Computed values

Formula	Symmetry	Method	Result	measured
LuNi2B2C	I4/mmm	PBEsol, at 300 K with vibrations, on the crystal relaxed again in that	mean atomic volume 10.4 Å3/atom	-
antifluorite sodium oxide	-	r2SCAN+D3	mean atomic volume 13.5 Å3/atom	volume 14.25 Å³/atom (diffraction)
monoclinic lithium zinc phosphate	Cc	revPBE	a 17.682 angstrom; cell parameter along the b axis 10.001 angstrom; unit cell dimension c 17.592 angstrom; β angle 110.94 degrees	-
hexagonal cesium manganese bromide	P6_3/mmc	PBE+U	E_f -1.46 eV per atom	-